Calculated properties

AgSn<sub>2</sub>Sb (Imma) by MS0 (remark: doubtful) → mean density of states in a window of roughly ±0.4 eV centred on E<sub>F</sub> 0.471 states/eV per atom
Cs<sub>2</sub>MnF<sub>5</sub> (P4/mmm) by PBEsol (remark: not the ground state) → enthalpy of formation -2.7 eV per atom
BaCaHf2O6 (Fm-3m), at the lattice parameters of BaSrHf2O6 by r²SCAN+rVV10 (remark: doubtful) → hole conductivity effective mass (directional harmonic mean) 1.296 m_e
Y<sub>2</sub>OS<sub>2</sub> (P4/nmm), constrained to the Bi<sub>2</sub>OS<sub>2</sub> lattice by rVV10 → bulk modulus K 54 GPa
Ag<sub>2</sub>ScGaS<sub>4</sub> (I-42m) by MACE-MPA-0 (machine-learned potential) → bulk modulus K 55 GPa
CoV (Pm-3m), under uniaxial strain of -1% in the [110] direction by OFR2 → mean density of states in a window of roughly ±0.2 eV centred on E<sub>F</sub> 0.724 states/eV per atom, mean carrier speed at the Fermi energy 2.808 10⁵ m/s, electron spin polarization in an energy window around E<sub>F</sub> 71.68 %, maximum spin magnetic moment on a single atom 1.298 μB, energy difference ΔE with respect to the unstrained lattice 1.010 meV/atom, uniaxial stress (tension positive) -2.413 GPa
C<sub>28</sub>H<sub>30</sub>O<sub>2</sub>S<sub>2</sub> (P-1), at p = 1 GPa by r²SCAN+D3(BJ) → calculated energy band gap 0.7 eV
cubic K<sub>3</sub>AlF<sub>6</sub>, +2% biaxial strain parallel to (001) by HSE06 → calculated energy band gap 8.3 eV
SrTe<sub>3</sub> (P-42<sub>1</sub>m) by PBEsol → m<sub>e</sub>* 0.17 m_e
VTaMoMn (P4<sub>2</sub>/mmc) by OFR2 → enthalpy of formation -0.1 eV per atom
ordered In<sub>0.75</sub>Ga<sub>0.25</sub>S (P3m1) by r²SCAN+D3(BJ) → hole conductivity effective mass (directional harmonic mean) 0.388 m_e
Ir<sub>6</sub>Al<sub>5</sub>Si (Cmmm) by HSE06 → mean density of states in a window of roughly ±0.4 eV centred on E<sub>F</sub> 0.409 states/eV per atom
C11H20P2O3 (P1) by r²SCAN+D3(BJ) (remark: doubtful: the cell isn't fully relaxed; without LO-TO splitting) → highest phonon wavenumber at q = 0 (without LO–TO splitting) 3143 cm^-1
Hf<sub>2</sub>VIn (P4/mmm), +1% biaxial strain parallel to (001) by MACE-MPA-0 (machine-learned potential) → average volume per atom 20 Å^3/atom
SiC (P3m1), +2% biaxial strain in the (11-20) plane, other dimensions held by MGGAC → m<sub>e</sub>* 0.36 m_e [experiment: unstrained SiC (α, P63mc): electron mass 0.6 m_e (averaged effective mass)]
K2TaBr6 (Fm-3m), +2.4% uniaxial strain along [110] by r2SCAN → density 4.218 g/cm³, ⟨d<sub>NN</sub>⟩ 2.811 Å, shortest K nearest-neighbour distance 3.690 Å, maximum distance from K to its first-shell neighbors 3.795 Å, mean transverse normal strain -0.683 %
PbHfS<sub>3</sub> (R-3), shear strain of +1.5% between the [11-20] and [0001] directions by HSE06 → calculated energy band gap 1.8 eV
GeSeTe (P1) by rev-vdW-DF2 → enthalpy of formation -0.1 eV per atom
BaAuSn (P6<sub>3</sub>/mmc) by HSE06 (remark: doubtful: it includes the strain energy of another functional's geometry) → enthalpy of formation -0.7 eV per atom
Sr<sub>3</sub>Nb<sub>2</sub>TiO<sub>9</sub> (P-3m1) by HISS → calculated energy band gap 0.0 eV
Cs<sub>2</sub>LiVI<sub>6</sub> (P-3m1), under uniaxial strain of +1% in the [0001] direction by PBEsol → mean density of states in a window of roughly ±0.2 eV centred on E<sub>F</sub> 0.666 states/eV per atom, electron spin polarization in an energy window around E<sub>F</sub> 100 %, maximum spin magnetic moment on a single atom 1.871 μB, energy difference ΔE with respect to the unstrained lattice 0.281 meV/atom, uniaxial stress (tension positive) 0.223 GPa
FeO (P63mc), on the lattice of CoO by r2SCAN → maximum spin magnetic moment on a single atom 3.324 μB [experiment: FeO (Fm-3m): ordered moment 4.03 μB (for Fe, for the composition Fe₀.₉₉O, at 8 K, by neutron diffraction, on a powder)]
VPO<sub>5</sub> (C2/c) by PBEsol → polycrystalline transverse sound velocity 4.139 km/s, Θ<sub>D</sub> (elastic) 605.3 K
SrYMg<sub>4</sub>Pt<sub>2</sub> (Amm2), under uniaxial strain of -1% in the [100] direction by r2SCAN → maximum distance from Y to its first-shell neighbors 3.496 Å, mean transverse normal strain 0.297 %